Calculated properties

compound & space group & system & experimental value & theory & result \\
\hline
γ-TiCu & P4/nmm & +0.75% biaxial strain in the (001) plane & unstrained TiCu (amorphous): density = 6.25 g/cm³; unstrained TiCu (γ, B11, P4/nmm): a = 3.107, c = 5.919 Å & DFT-PBEsol & lattice parameter a 3.105 Å; unit-cell edge length c 5.794 Å; crystallographic density D$_x$ 6.625 g/cc; mean distance to the closest neighbouring atom 2.577 Å; shortest bond length from Ti to its first coordination sphere 2.613 Å; ε$_{zz}$ (z normal to the (001) plane) -0.839 % \\
NdNaS$_2$ & R$\bar{3}$m, no. 166 & -0.5% biaxial strain in the (0001) plane & unstrained NdNaS2 (R-3m): a = 4.089, c = 20.024 Å (powder, diffraction) & DFT-PBE & lattice parameter a 4.110 Å; unit-cell edge length c 19.97 Å; crystallographic density D$_x$ 3.946 g/cc; mean distance to the closest neighbouring atom 2.862 Å; shortest bond length from Nd to its first coordination sphere 2.823 Å; distance from neodymium to the furthest atom in its first coordination sphere 2.823 Å \\
ordered TaAs$_{0.5}$P$_{0.5}$ & Imm2, no. 44 & - & - & DFT-r2SCAN & lattice parameter a 3.365 Å; b-axis lattice constant 3.401 Å; unit-cell edge length c 11.58 Å; crystallographic density D$_x$ 11.72 g/cc; mean distance to the closest neighbouring atom 2.551 Å; shortest bond length from As to its first coordination sphere 2.601 Å \\
Ge$_2$Ga$_2$Te$_5$ & P$\bar{3}$m1, no. 164 & - & - & rev-vdW-DF2 & lattice parameter a 4.130 Å; unit-cell edge length c 16.41 Å; crystallographic density D$_x$ 6.320 g/cc; mean distance to the closest neighbouring atom 2.842 Å \\
CrW3C2N2 & Fmm2 & -2.4% biaxial strain in the (001) plane & - & DFT-PBEsol & lattice parameter a 5.409 Å; b-axis lattice constant 5.530 Å; unit-cell edge length c 9.995 Å; crystallographic density D$_x$ 14.56 g/cc; mean distance to the closest neighbouring atom 2.099 Å; shortest bond length from N to its first coordination sphere 2.115 Å \\
Ga2AlAs3 & Imm2 & -1% biaxial strain in the (001) plane & - & DFT-PBEsol & lattice parameter a 3.973 Å; b-axis lattice constant 11.91 Å; unit-cell edge length c 5.714 Å; crystallographic density D$_x$ 4.806 g/cc; mean distance to the closest neighbouring atom 2.444 Å; shortest bond length from Al to its first coordination sphere 2.447 Å \\
TiZr$_2$HfN$_4$ & Pmm2, no. 25 & - & - & DFT-PBEsol & lattice parameter a 3.154 Å; b-axis lattice constant 4.471 Å; unit-cell edge length c 6.315 Å; crystallographic density D$_x$ 8.669 g/cc; mean distance to the closest neighbouring atom 2.199 Å \\
SrKCO$_3$F & P$\bar{6}$m2, no. 187 & - & a = 5.26, c = 4.696 Å & DFT-PBEsol & lattice parameter a 5.238 Å; unit-cell edge length c 4.695 Å; crystallographic density D$_x$ 3.063 g/cc; mean distance to the closest neighbouring atom 1.829 Å; shortest bond length from O to its first coordination sphere 1.298 Å; distance from oxygen to the furthest atom in its first coordination sphere 1.298 Å \\